A Sb dopant on a Ti site (Sb_Ti) in gamma-titanium monoaluminide (1 in 16) was studied in SCAN+rVV10, where its average DOS within approximately ±0.4 eV of the Fermi level equals 0.725 states/eV per atom. Within PBEsol, Fe₂AlB₂ MAB phase is found to have a unit-cell parameter a of 2.891 Å, a lattice constant b of 11.00 Å and a c lattice constant of 2.791 Å. As measured, Fe2AlB2 (Cmmm) has a = 2.917, b = 11.033, c = 2.866 Å (single crystal, 293 K, single-crystal X-ray diffraction, on the paper's own axes). Bi at the Al position in B2 AlRh (1 of 16 replaced) was studied in r2SCAN, where its unit-cell parameter a equals 3.009 Å, its mean distance between the dopant and its 8 nearest neighbours equals 2.673 Å and its change in average atomic volume equals 3.148 %. the (010) Ni₇In₃ surface (C2/m, no. 12) (7.6 Å film) was studied in HSE06 (remark: doubtful: it includes the strain energy of another functional's geometry), where its surface energy equals 1.64 J/m^2. Within HSE06, the (100) trirutile-type nickel tantalate surface (7.1 Å film) is found to have a surface energy of 1.19 J/m^2. Within BLYP, the (100) surface of MgLaZnIn2 (I-4m2) (9.0 Å film) is found to have a calculated energy gap of 0.00 eV. An As dopant on a Sb site (As_Sb) in In₂Ga₂P₃Sb (Pm, no. 6) (1 in 4) was studied in r2SCAN, where its calculated E_LUMO − E_HOMO equals 0.000 eV. Within r2SCAN+rVV10, the (10-10) surface of Co3AuSn2 (P-3m1) (14.9 Å film) (remark: doubtful: it includes the strain energy of another functional's geometry) is found to have a surface energy of 1.33 J/m^2. NaSr₃Sb₂H (Immm, no. 71) was studied in HISS+SOC, where its calculated lowest direct band-gap energy E_dir equals 1.758 eV and its direction-averaged hole mass mh (harmonic mean) equals 0.422 mₑ. Within HSE06, the (010) ordered Cd₀.₅Zn₀.₅S surface (Cm, no. 8) (7.9 Å film) is found to have an electron affinity (EA) of 3.65 eV. the (100) Ir₄Co₅ surface (I4/mmm, no. 139) (7.7 Å film) was studied in optPBE-vdW, where its workfunction equals 4.84 eV. The (001) surface of YWN3 (Cmcm) (9.0 Å film) was studied in r2SCAN, where its electron affinity (EA) equals 4.84 eV. Within r2SCAN, a W dopant on a Ni site (W_Ni) in 2H-barium nickel trioxide (1 in 6) is found to have a unit-cell parameter a of 5.698 Å, a c lattice constant of 4.872 Å, a mean distance between the dopant and its 6 nearest neighbours of 1.928 Å and a change in average atomic volume of 3.867 %. the (110) Cu₂HfS₃ surface (C2/m, no. 12) (3.6 Å film) was studied in SOGGA, where its calculated lowest direct band-gap energy E_dir equals 1.235 eV. Within HSE06, the (110) WCr₅ surface (C2/m, no. 12) (11.0 Å film) is found to have a calculated energy gap of 0.00 eV. Within r2SCAN, a Cd dopant on a Na site (Cd_Na) in hexagonal elpasolite Cs₂NaGaF₆ (1 in 4) is found to have a unit-cell parameter a of 6.271 Å, a c lattice constant of 30.67 Å, a mean distance between the dopant and its 6 nearest neighbours of 2.464 Å and a change in average atomic volume of 3.123 %. the (001) cupric molybdate-III surface (P1̄, no. 2) (17.4 Å film) was studied in HSE06 (remark: not the ground state), where its electron affinity (EA) equals 5.27 eV. W₄RuIr₃ (Fmm2, no. 42) was studied in PET-OMAD-S (machine-learned potential), where its bulk modulus B equals 325 GPa. Within HSE06, the (110) surface of Fe3Co2 (P4/mmm) (4.0 Å film) is found to have a magnetization M of 2.66 μ_B/atom. Neutral Mo on the Ge site (Mo_Ge) (next to 2 Ge and 8 Nb) in Nb₄MoGe₃ (C2/c, no. 15) (32-atom cell, from the pure elements) was studied in HSE06 (remark: doubtful: it includes the strain energy of another functional's geometry), where its formation energy equals 2.01 eV. Within r2SCAN+rVV10, a Sb dopant on a Te site (Sb_Te) (8-fold site) in Tl₄PbTe₃ (I4/mcm, no. 140) (1 in 12) (remark: doubtful: it includes the strain energy of another functional's geometry) is found to have a substitutional energy of 1.33 eV. Within r2SCAN-L, a Fe dopant on a Co site (Fe_Co) (site 2 of 2) in Co₄Pt₅Cu (P4/mmm, no. 123) (12.5% Fe) is found to have an average DOS within approximately ±0.4 eV of the Fermi level of 0.852 states/eV per atom, a spin polarization ratio near the Fermi energy of -52.54 %, a total magnetization of the cell of 19.77 μB and a maximum atom-resolved spin moment of 3.134 μB. Within PBEsol, a neutral Cd vacancy (site 1 of 2) in MgCdS2 (R3m) (32-atom cell) (remark: doubtful: the moment doesn't fit the electron count, so bands are partly filled on this k-mesh) is found to have a total magnetization of the cell of 0.938 μB and a maximum atom-resolved spin moment of 0.228 μB. A C dopant on a B site (C_B) in Ca₃IrNi₆B₂ (C2/m, no. 12) (1 in 6) was studied in PBEsol, where its average DOS within approximately ±0.4 eV of the Fermi level equals 0.515 states/eV per atom.